Simulation summary

Within PET-OMAD-S (machine-learned potential), ordered Sn0.0625Ge0.0625Si0.875 [P-42m, No. 111] is found to have a lowest q = 0 optical phonon frequency ν_opt (minus sign if imaginary) of 75.72 cm⁻¹. Li2Sn2O5 [Ccc2] (+1% uniaxial strain along [010]) was studied in DFT-PBEsol, where its V/N equals 15.1 Å³ per atom. ordered HgS0.5Te0.5 [P-4m2, No. 115] (+1% (001) biaxial strain) was studied in Stillinger-Weber (force field), where its ΔE vs. the undeformed cell equals 0.905 meV per atom and its average in-plane normal stress (+ tensile, − compressive) equals 0.505 GPa. Within AM05, VTa3C2 [P6_3/mmc, No. 194] is found to have a density of states within about 0.4 eV of the Fermi energy of 0.748 states/eV per atom and a maximum site-projected spin moment of 0.000 Bohr magnetons. strontium digallide [P6/mmm, No. 191] (uniaxial [1-100] strain of -3%) was studied in optB88-vdW, where its lowest q = 0 optical phonon frequency ν_opt (minus sign if imaginary) equals 85.44 cm⁻¹. Within PET-OMat-S (machine-learned potential), TaW5 [Cmmm, No. 65] is found to have a V/N of 16.5 Å³ per atom. B4N3P [Imm2, No. 44] was studied in DFT (LDA) (remark: doubtful: it includes the strain energy of another functional's geometry), where its formation enthalpy equals -0.72 eV atom⁻¹. Within DFT-PBEsol, monoclinic soda ash (+1.5% (001) biaxial strain) is found to have a ΔE vs. the undeformed cell of 1.801 meV per atom and an average in-plane normal stress (+ tensile, − compressive) of 1.666 GPa. Within PET-OMat-S (machine-learned potential), Co3Pt3Fe2 [P4mm, No. 99] is found to have a formation enthalpy of -0.12 eV atom⁻¹. ordered Mg0.4Zn0.6O [Imm2, No. 44] (-1% (001) biaxial strain) was studied in DFT-r2SCAN, where its V/N equals 11.8 Å³ per atom. Within DFT-PBE, AlGa2As3 [I-4m2, No. 119] is found to have a mass density of 4.573 g/cc, an average nearest-neighbor distance ⟨dNN⟩ of 2.484 Å, a lattice parameter along the a axis of 4.072 Å, a c-axis lattice parameter of 17.14 Å and an average distance from the As site to its 4 nearest neighbors of 2.487 Å. Ag2P2S3Te3 [Cm, No. 8] was studied in DFT-PBEsol, where its formation enthalpy equals -0.04 eV atom⁻¹. Within DFT (LDA), IrRu [P-6m2, No. 187] is found to have a basal-plane ρλ of 5.091 10⁻¹⁶ Ω m² and a ρλ along the c-axis of 4.744 10⁻¹⁶ Ω m². WMo3S8 [Pmm2] (-1.5% biaxial strain in the (010) plane) was studied in PBE+D3(BJ), where its lattice parameter along the a axis equals 3.103 Å, its unit-cell edge length b equals 12.15 Å, its c-axis lattice parameter equals 5.374 Å, its mass density equals 5.970 g/cc, its average nearest-neighbor distance ⟨dNN⟩ equals 2.391 Å and its shortest W–neighbor distance in the first coordination shell equals 2.391 Å. A 2D sheet of tungsten disulphide was studied in DFT-PBE (remark: without LO-TO splitting), where its highest-frequency Γ mode without LO–TO splitting equals 422 cm⁻¹. Within DFT-PBE, InGaP2 [R3m] (-1% biaxial strain in the (0001) plane) is found to have a hole effective mass (harmonic mean over directions) of 0.169 m₀, a ΔE vs. the undeformed cell of 2.274 meV per atom and an average in-plane normal stress (+ tensile, − compressive) of -1.506 GPa. Within SevenNet-l3i5 (machine-learned potential), BiZn2Ni2As [P4mm, No. 99] (remark: doubtful: it relaxed to a cell whose proportions differ from the given one's by over 8%) is found to have an elastic stiffness constant C44 of 23.63 GPa. Within DFT-PBEsol, CSi9 [I-4, No. 82] is found to have a V/N of 17.6 Å³ per atom. AlNiLa2O6 [R-3, No. 148] was studied in DFT-PBEsol, where its total magnetic moment per atom equals 0.10 Bohr magnetons per atom. WSnYbO6 [P4mm, No. 99] was studied in DFT-PBE, where its V/N equals 13.8 Å³ per atom. AgAlSSe [Cc] was studied in DFT-r2SCAN, where its V/N equals 22.8 Å³ per atom. NiAgSrP2 [I-4m2, No. 119] was studied in DFT-PBEsol, where its mass density equals 6.204 g/cc, its average nearest-neighbor distance ⟨dNN⟩ equals 2.529 Å, its lattice parameter along the a axis equals 4.143 Å, its c-axis lattice parameter equals 9.860 Å and its average distance from the Sr site to its 16 nearest neighbors equals 3.183 Å. When unstrained SiC (cubic, F-43m) is measured, the smallest direct gap is 6.0 eV (300 K). 2H-silicon carbide [P6_3mc, No. 186] ((10-10) biaxial strain, ε∥ = +1.5%, ε⊥ = 0) was studied in GFN1-xTB (tight binding), where its calculated Eg (direct) equals 4.108 eV. Within PET-OMat-S+D3(BJ) (machine-learned potential), Al3GaIn2P2N4 [P1, No. 1] (+3.6% (001) biaxial strain) is found to have a ΔE vs. the undeformed cell of 27.13 meV per atom and an average in-plane normal stress (+ tensile, − compressive) of 8.018 GPa. In the lab, Ba2YTaO6 (Fm-3m) shows a = 8.42 Å (laboratory powder X-ray diffraction). Ba2YTaO6 [Fm-3m] was studied in DFT-PBEsol, where its mass density equals 7.141 g/cc, its average nearest-neighbor distance ⟨dNN⟩ equals 2.211 Å, its lattice parameter along the a axis equals 8.415 Å and its average distance from the Ta site to its 6 nearest neighbors equals 1.991 Å. Within DFT-PBEsol, SnTiCu2O6 [R3, No. 146] is found to have a formation enthalpy of -1.57 eV atom⁻¹. Ga3In2P2As3 [Imm2, No. 44] (uniaxial [001] strain of -1.5%) was studied in DFT-PBEsol, where its V/N equals 23.6 Å³ per atom. Within vdW-DF, AuAg3Mg4 [Im-3m, No. 229] ((001) biaxial strain, ε∥ = -2.25%, ε⊥ = 0) is found to have a density of states within about 0.2 eV of the Fermi energy of 0.281 states/eV per atom. Within DFT-PBE, CoMgO2 [Pmn2_1, No. 31] is found to have a maximum site-projected spin moment of 2.584 Bohr magnetons. Within PET-MAD-S 1.6 (machine-learned potential), delta′-NbN [P63/mmc] (remark: without LO-TO splitting) is found to have a highest-frequency Γ mode without LO–TO splitting of 663 cm⁻¹. Experiment gives TaBiBa2O6 (R-3) a band gap of 3.2 eV (film, 40 nm, optical absorption). Within DFT-PBEsol, TaBiBa2O6 [R-3, No. 148] (+1% (0001) biaxial strain) is found to have a calculated electronic band gap of 2.44 eV. Within PBE+D3(BJ), ordered W0.25Mo0.75Se2 [Imm2, No. 44] is found to have a V/N of 19.8 Å³ per atom.